Simulation summary

1. schreibersite (Fe$_{3}$P): PBE+D3 modulus of elasticity in shear (isotropic) 87.4 GPa, effective isotropic Young modulus Y 230 GPa, aggregate Poisson's ratio 0.316, elastic stiffness constant C$_{11}$ 287 GPa, elastic stiffness constant C$_{12}$ 180 GPa, elastic stiffness constant C$_{13}$ 148 GPa
2. KAg$_{2}$SbS$_{4}$ (space group #121): HSE06 calculated minimum direct band gap 2.39 eV
3. pyrite-type PtSb$_{2}$: HSE06+D3 elastic stiffness constant C$_{33}$ 290 GPa, elastic stiffness constant C$_{44}$ 66.1 GPa, elastic stiffness constant C$_{66}$ 66.1 GPa; vs observed: C44 = 59 GPa (pyrite, single crystal, 298 K, ultrasonic pulse-echo)
4. skutterudite RhSb$_{3}$: HSE06 ΔE$_{f}$ -0.6 eV per atom; vs observed: formation enthalpy = -135.2 kJ/mol (powder, high-temperature direct synthesis calorimetry)
5. V6O13 (space group C2/m): BLYP net spin moment 0.2 μB per atom
6. KSbSe$_{2}$ (space group #2), at the r2SCAN+rVV10 geometry: G0W0@PBE calculated minimum direct band gap 2.33 eV
7. Ag$_{5}$IO$_{6}$ (space group #167): RPBE mean atomic volume 15 Å3/atom; vs observed: volume = 13.63 Å³/atom (diffraction)
8. KBO$_{2}$ (space group #167): HSE06 ΔE$_{f}$ -2.4 eV per atom; vs observed: formation enthalpy = -981.6 kJ/mol (298.15 K)
9. VOCl (space group #59): RPBE (remark: it relaxed far from the starting structure) ΔE$_{f}$ -1.7 eV per atom; vs observed: formation enthalpy = -607 kJ/mol (298.15 K)
10. Na$_{2}$CdSnS$_{4}$ (space group #5): AM05 calculated bandgap energy 2.0 eV
11. cubic ZrO$_{2}$: vdW-DF2 (remark: without LO-TO splitting) maximum zone-center phonon frequency (no LO-TO splitting) 536 1/cm; vs observed: ZrO2 (monoclinic, P21/c): highest zone-centre phonon = 757 cm⁻¹ (highest Raman-active mode, Raman spectroscopy)
12. PrB$_{6}$ (space group #221): r²SCAN0 lattice parameter a 4.129 Å; vs observed: a = 4.12 Å (D2_1 (CaB6 type))